* chalcopyrite copper gallium disulfide (I-42d, No. 122): HSE06 calculated smallest valence-to-conduction band separation at the same k-point 2.15 eV, mass per unit volume 4.32 g/cm³, E_compound − E_competing phases -103 meV per atom [measured: band gap 2.4 eV (chalcopyrite, direct), density 4.35 g/cm³ (chalcopyrite)]
* Ba5Ta4O15 (P-3m1): HSE06 calculated smallest valence-to-conduction band separation at the same k-point 4.67 eV, mass per unit volume 7.96 g/cm³, E_compound − E_competing phases -22 meV per atom
* Sm2LiSbO6 (P21/c, No. 14): HSE06 (remark: 4f levels left out) calculated smallest valence-to-conduction band separation at the same k-point 6.24 eV
* Ti2HfBi2Na2O10 (P21/c, No. 14): HSE06 calculated smallest valence-to-conduction band separation at the same k-point 4.02 eV
* ScClF2 (C2/m, No. 12): HSE06+D3 calculated smallest valence-to-conduction band separation at the same k-point 5.76 eV, mass per unit volume 2.86 g/cm³, E_compound − E_competing phases 32 meV per atom
* NiLi2TeO6 (P-31c, No. 163): HSE06 calculated smallest valence-to-conduction band separation at the same k-point 3.39 eV, calculated SOC-corrected band gap 3.37 eV
* V2O5 (vanadium(V) oxide) (P42/mbc, No. 135): r2SCAN+U calculated smallest valence-to-conduction band separation at the same k-point 1.76 eV [measured: V2O5 (Pmmn): smallest direct gap 2.3 eV (powder, diffuse reflectance)]
* Sr3GeSe (Pnma, No. 62): HSE06 calculated smallest valence-to-conduction band separation at the same k-point 0.67 eV, calculated SOC-corrected band gap 0.64 eV
* NbIrSi (F-43m): r2SCAN calculated smallest valence-to-conduction band separation at the same k-point 1.25 eV
* Sr8SiBi2Te3 (C2, No. 5): HSE06 calculated smallest valence-to-conduction band separation at the same k-point 1.49 eV, calculated SOC-corrected band gap 1.31 eV
* Na3SeF (P4/mbm, No. 127): HSE06 calculated smallest valence-to-conduction band separation at the same k-point 3.29 eV, calculated SOC-corrected band gap 3.28 eV
* WB2S4 (P-6m2, No. 187): HSE06 calculated smallest valence-to-conduction band separation at the same k-point 2.75 eV, calculated SOC-corrected band gap 2.12 eV
* HfCs2S4 (Pbca, No. 61): HSE06 calculated smallest valence-to-conduction band separation at the same k-point 3.17 eV
* Zr6O11 (Pmm2, No. 25): HSE06 calculated smallest valence-to-conduction band separation at the same k-point 1.67 eV, calculated SOC-corrected band gap 1.15 eV
* BeSr2SiF2 (P63/mmc, No. 194): HSE06 calculated smallest valence-to-conduction band separation at the same k-point 1.16 eV
* monoclinic gallium(III) oxide: HSE06 calculated smallest valence-to-conduction band separation at the same k-point 4.17 eV, calculated SOC-corrected band gap 4.17 eV, mass per unit volume 5.91 g/cm³, E_compound − E_competing phases -315 meV per atom [measured: smallest direct gap 4.9 eV (β, ARPES), band gap 4.6 eV (beta, monoclinic, powder, 300 K, diffuse reflectance), density 5.88 g/cm³ (beta)]